Computed values

Within SevenNet-l3i5 (machine-learned potential), Cs3NbAl2C3 (P-62m, No. 189) is found to have an average volume per atom of 22.5 Å³/atom. Within rev-vdW-DF2, Sn4C3Ge (P3m1, No. 156) (-1% strain applied along the [1-100] axis) is found to have an a-axis length of 3.675 Å, a c of 12.87 Å, a ρ of 6.405 g/cc, a mean NN distance of 2.262 Å, a shortest C–X distance (X in the first shell) of 2.210 Å and a d_max from C to its first coordination shell of 2.242 Å. Ti4Co7Ge6 (Im-3m, No. 229) (in the Zr4Co7Ge6 lattice) was studied in r²SCAN, where its density of electronic states g(E) within roughly 0.4 eV on either side of the Fermi level equals 0.640 states/eV per atom. Within HSEsol, potassium fluorotitanate (P-3m1, No. 164) (strained +3% in shear between [11-20] and [1-100]) is found to have a calculated direct gap E_g,dir of 7.108 eV. Within PBEsol, NiPt6Ga (P4/mmm, No. 123) (remark: doubtful) is found to have a largest local magnetic moment (spin contribution) of 0.464 μB. Within revPBE, RbNaHI (P4mm, No. 99) is found to have an effective mass of electrons of 0.46 m_0. Ta2NbAl9 (Fmmm) (+0.8% uniaxial strain along [001]) was studied in PBE, where its a-axis length equals 5.452 Å, its unit-cell parameter b equals 8.581 Å, its c equals 16.50 Å, its ρ equals 6.003 g/cc, its mean NN distance equals 2.726 Å and its shortest Ta–X distance (X in the first shell) equals 2.726 Å. Within PBEsol, h-ScN (P63/mmc) is found to have a calculated electronic band gap of 0.38 eV. In experiments on ScN (Fm-3m), the band gap is 0.9 eV. Within non-SCC DFTB (tight binding), w-boron nitride (P6_3mc, No. 186) (-1.5% strain applied along the [0001] axis) is found to have an average volume per atom of 6.3 Å³/atom. In the lab, unstrained BN (F-43m) shows a volume of 5.91 Å³/atom (diffraction). Within PBE, a free-standing 2D crystal of SnSc2Te4 is found to have an electron affinity (EA) of 4.51 eV. trigonal selenium was studied in PBEsol, where its arithmetic mean of the Voigt and Reuss shear moduli equals 19.78 GPa, its Young's modulus (Voigt–Reuss–Hill average) equals 48.40 GPa, its second-order elastic constant C11 equals 37.27 GPa, its second-order elastic constant C12 equals 10.39 GPa and its second-order elastic constant C13 equals 28.87 GPa. In the lab, it shows a shear modulus of 9 GPa, a Young's modulus of 23.4 GPa (trigonal, isotropic value calculated from elastic data), a C11 of 18.7 GPa (hexagonal, single crystal, 300 K), a C12 of 7.3 GPa (trigonal, single crystal, 298 K) and a C13 of 20.2 GPa (at room temperature, on a single crystal). Pd3Ag3Sn2 (Pmm2) (+1% biaxial strain in the (001) plane) was studied in MACE-MPA-0 (machine-learned potential), where its average volume per atom equals 17.9 Å³/atom. Li3CrAl2O6 (P2_1/c, No. 14) was studied in PBE+U, where its a-axis length equals 5.053 Å, its unit-cell parameter b equals 5.627 Å, its c equals 9.804 Å and its β angle of the conventional unit cell equals 115.2 deg. Within PBEsol, GaScAl2O6 (R3, No. 146) ((0001) plane strained biaxially by -0.75%) is found to have an effective mass of electrons of 0.45 m_0. Within MEAM (force field), FeCoNi6 (R-3m) is found to have a lowest ω_opt(Γ) (< 0 if imaginary) of 97.55 cm⁻¹. Within rev-vdW-DF2, V4Se3Te5 (P3m1) is found to have a magnetization M of 0.29 Bohr magnetons per atom.